{"compound": "NaPtCrO4", "space_group": "No. 11", "method": "r2SCAN+U", "calculated E_g (direct) [eV]": 2.26}
{"compound": "YNiGe", "space_group": "Pnma", "method": "r²SCAN", "G [GPa]": 63, "Young's modulus (Y) [GPa]": 160}
{"compound": "ThNI", "space_group": "No. 129", "system": "element: N", "method": "PBEsol, harmonic", "PBEsol frequency of the lowest zone-center optical mode (imaginary given as negative) [1/cm]": 58, "PBEsol maximum zone-center phonon frequency without the nonanalytic term [1/cm]": 565, "lowest phonon frequency at cell-doubling q-points (PBEsol, negative if imaginary) [1/cm]": 13, "largest imaginary phonon frequency from PBEsol (shown as negative, 0 if none) [1/cm]": 0, "ω_max (PBEsol phonons) [1/cm]": 651, "average phonon frequency (PBEsol) [1/cm]": 223}
{"compound": "zircon-type EuPO4", "method": "r²SCAN", "remark": "the magnetic order is undecided", "largest atomic magnetic moment [Bohr magnetons]": 5.97, "J_s [T]": 0.92, "FM stabilisation energy against the most favourable competing order [meV per magnetic atom]": 1}
{"compound": "MgIn2Se4", "space_group": "No. 166", "system": "gap: G0W0, wavelength: 589, thickness: 500", "method": "r²SCAN", "calculated Kane energy E_P of the lowest direct interband transition [eV]": 1.12}
{"compound": "LiBiF6", "space_group": "No. 84", "measured": "LiBiF6 (R-3): volume 13.55 Å³/atom (diffraction)", "method": "r²SCAN", "volume per atom [A^3/atom]": 16.3}
{"compound": "Li3Cu2Ag4Al3", "space_group": "No. 139", "method": "r²SCAN", "calculated electronic band gap [eV]": 0.00}
{"compound": "Ag3AsO4", "space_group": "No. 218", "measured": "volume 14.31 Å³/atom (diffraction)", "method": "r²SCAN", "volume per atom [A^3/atom]": 14.5}
{"compound": "TaMnSi", "space_group": "P-62m", "system": "double counting: fixed, kelvin: 600", "method": "PBEsol+DMFT at 600 K with a fixed double counting", "DMFT magnetic-ion character of the band-edge states (lesser of the two edge values, 0 if there is no gap or a broad band defines it) [%]": 0.0, "DMFT average long-lived local moment per Mn atom [Bohr magnetons]": 1.2}
{"compound": "AlP2O5N", "space_group": "No. 22", "method": "r²SCAN", "volume per atom [A^3/atom]": 19.9}
{"compound": "LuHfO3F", "space_group": "P21", "method": "HSE", "calculated E_g (direct) [eV]": 5.92, "density [g/cm^3]": 9.47, "energy above the lowest-energy combination of other phases [meV per atom]": 51}
{"compound": "CsK2As7", "space_group": "No. 4", "method": "r²SCAN", "magnetic moment [Bohr magnetons per atom]": 0.00}
{"compound": "YScGe", "space_group": "No. 62", "method": "r²SCAN", "E_form [eV per atom]": -0.85}
{"compound": "PaOs4B4", "space_group": "No. 86", "system": "species: Pa", "method": "r²SCAN", "energy to give off solid Pa [eV per Pa atom]": 1.71, "mass of protactinium liberated in step 1 relative to initial sample mass [%]": 22.3}
{"compound": "CsCdCl3", "space_group": "No. 123", "method": "r2SCAN+rVV10", "magnetic moment [Bohr magnetons per atom]": 0.00}
{"compound": "ZrNi3H4", "space_group": "P63mc", "method": "r²SCAN", "volume per atom [A^3/atom]": 8.1}